orthorhombic RbHgAuS₂ in Cmme was studied in HSE, where its calculated lowest direct bandgap equals 2.810 eV.
Within r2SCANh, tetragonal LiNa₂CuO₂ in I4/mmm is found to have a calculated lowest direct bandgap of 3.237 eV.
Within HSE, orthorhombic Ge₂SiN₄ in Imma (-2.25% biaxial strain in the (001) plane, other dimensions held) is found to have a calculated lowest direct bandgap of 3.913 eV.
tetragonal ScGa₂AlN₄ in P-4m2 was studied in rSCAN, where its calculated lowest direct bandgap equals 3.046 eV.
Within r2SCAN0+SOC, Na2AuPO4 in I-42m is found to have a calculated lowest direct bandgap of 3.660 eV.
Within BLYP, tetragonal MgZn₂O₃ in I-4m2 is found to have a calculated lowest direct bandgap of 1.662 eV. As measured, MgZn2O3 (alloy, P63mc) has a band gap of 3.99 eV (film, optical transmission).
Within BEEF-vdW, orthorhombic Rb₂Na₂MgZn₃As₄ in Fmm2 (at 4.5 GPa) is found to have a calculated lowest direct bandgap of 0.582 eV.
Within DD-RSH-CAM, orthorhombic CsKLi₄AsP in Pmm2 (on the lattice of CsRbLi4AsP) is found to have a calculated lowest direct bandgap of 1.657 eV.
orthorhombic KAuS₂ in Pmmm was studied in PBE0, where its calculated lowest direct bandgap equals 2.631 eV.
monoclinic Pb₅ZnSe₆ in C2/m was studied in HSE, where its calculated lowest direct bandgap equals 1.373 eV.
Within evGW@r2SCAN, tetragonal La₂SiO₅ (lanthanum oxyorthosilicate) in I4₁/amd is found to have a calculated lowest direct bandgap of 4.968 eV.
Within GGA-PBEsol, trigonal TlCdRhCl₆ in P312 (-0.5% biaxial strain in the (10-10) plane) is found to have a calculated lowest direct bandgap of 1.703 eV.